erbium zirconium vanadium boride (ErZr2V3B5) (P63/mmc) was studied in DFT (PBE), where its volume equals 14.2 Å³/atom.
Within DFT (PBEsol), ruthenium cobalt nickel silicide (Ru2CoNiSi8) (Cm) is found to have a volume of 13.5 Å³/atom.
Within DFT-LDA, SnHfS2Te2 (Pm) is found to have a volume of 26.5 Å³/atom.
Within revPBE, face-centered cubic elemental silver is found to have a volume of 18.6 Å³/atom. As measured, it has a volume of 17.06 Å³/atom (diffraction).
Si5Ge3 (P-43m) (-1.2% biaxial strain in the (111) plane) was studied in MACE-MPA-0 (machine-learned potential), where its volume equals 21.0 Å³/atom.
ZrTaCoSi2 (I-4m2) (-1% biaxial strain in the (001) plane) was studied in PET-OMat-S (machine-learned potential), where its volume equals 15.6 Å³/atom.
SnGe3O8 (C2/m) (+1% uniaxial strain along [001]) was studied in DFT-LDA, where its volume equals 9.9 Å³/atom.
Within MACE-MPA-0 (machine-learned potential), scandium aluminum oxide (ScAl3O6) (R3) is found to have a volume of 9.4 Å³/atom.
Within DFT (PBE), In2SeS (Pmn21) (at 4 GPa) is found to have a volume of 23.4 Å³/atom.
manganese disilicide (Fm-3m) was studied in DFT (PBE), where its volume equals 14.0 Å³/atom.
Within DFT (PBEsol), magnesium cadmium tin oxide (MgCdSn2O6) (R3) (-2% biaxial strain in the (0001) plane) is found to have a volume of 11.9 Å³/atom.
Within PBE+rVV10L, Sn2CO6 (C2) (remark: doubtful: it relaxed to a cell whose proportions differ from the given one's by over 8%) is found to have a volume of 12.4 Å³/atom.
Within DFT (PBEsol), yttrium tantalum copper silicide (YTaCu2Si4) (P4mm) (+0.8% biaxial strain in the (110) plane) is found to have a volume of 15.7 Å³/atom.
Within PBE+D3(BJ), Pt3Se4Te2 (P-3m1) (P-3m1 order with 33% unlike pairs) is found to have a volume of 21.1 Å³/atom.
LiCe2ZnIn2 (P-6m2) was studied in PET-OMat-S (machine-learned potential), where its volume equals 23.7 Å³/atom.
W3SnS7Se (P3m1) was studied in PBE+D3(BJ), where its volume equals 18.7 Å³/atom.
Within DFT (PBEsol), Co8Si3Ge (Pm) (no spin) is found to have a volume of 10.4 Å³/atom.
Sn2GeSeTe2 (P-3m1) (-0.8% biaxial strain in the (0001) plane) was studied in PET-OMAD-S (machine-learned potential), where its volume equals 27.4 Å³/atom.
Within r2SCAN meta-GGA, GeCSi6 (Cm) is found to have a volume of 17.6 Å³/atom.
Within SevenNet-0 (machine-learned potential), V2CrFe intermetallic (P4/mmm) is found to have a volume of 11.9 Å³/atom.
tin cadmium oxide (SnCdO2) (P4mm) (at 2 GPa) was studied in vdW-DF-cx, where its volume equals 18.0 Å³/atom.
MgCuSn (F-43m) was studied in PW91, where its volume equals 20.3 Å³/atom. In the lab, it shows a volume of 20.09 Å³/atom (diffraction).
Within DFT (PBE), tungsten molybdenum oxide (WMoO6) (P21) (-1% biaxial strain in the (001) plane) is found to have a volume of 14.4 Å³/atom.
Mo3ReS5Se3 (P3m1) (-0.8% biaxial strain in the (0001) plane) was studied in PBE+D3(BJ), where its volume equals 17.9 Å³/atom.
Within MACE-MPA-0 (machine-learned potential), lanthanum nickel tin oxide (La2NiSnO6) (P21/c) (+1.5% biaxial strain in the (001) plane) is found to have a volume of 13.5 Å³/atom.
Ca2CuSbO4 (P4/mmm) (at 5 GPa) was studied in DFT (PBE), where its volume equals 13.2 Å³/atom.
gallium aluminum arsenide (Ga4AlAs5) (I-4) (-0.8% biaxial strain in the (001) plane) was studied in PET-OMat-S (machine-learned potential), where its volume equals 23.5 Å³/atom.
Ga2TeSe (P-6m2) (at 3 GPa) was studied in PBE+D3(BJ), where its volume equals 25.1 Å³/atom.
rubidium scandium hafnium oxide (RbScHf2O6) (Amm2) was studied in r2SCAN meta-GGA, where its volume equals 13.8 Å³/atom.
titanium molybdenum germanide (Ti3Mo3Ge5) (Cm) was studied in DFT (PBE), where its volume equals 18.4 Å³/atom.
Within r2SCAN meta-GGA, SrWO4 (I41/a) (at 6 GPa) is found to have a volume of 13.7 Å³/atom.
Ba2ZrHfO6 (P4/mmm) was studied in MACE-MPA-0+D3(BJ) (machine-learned potential), where its volume equals 14.9 Å³/atom.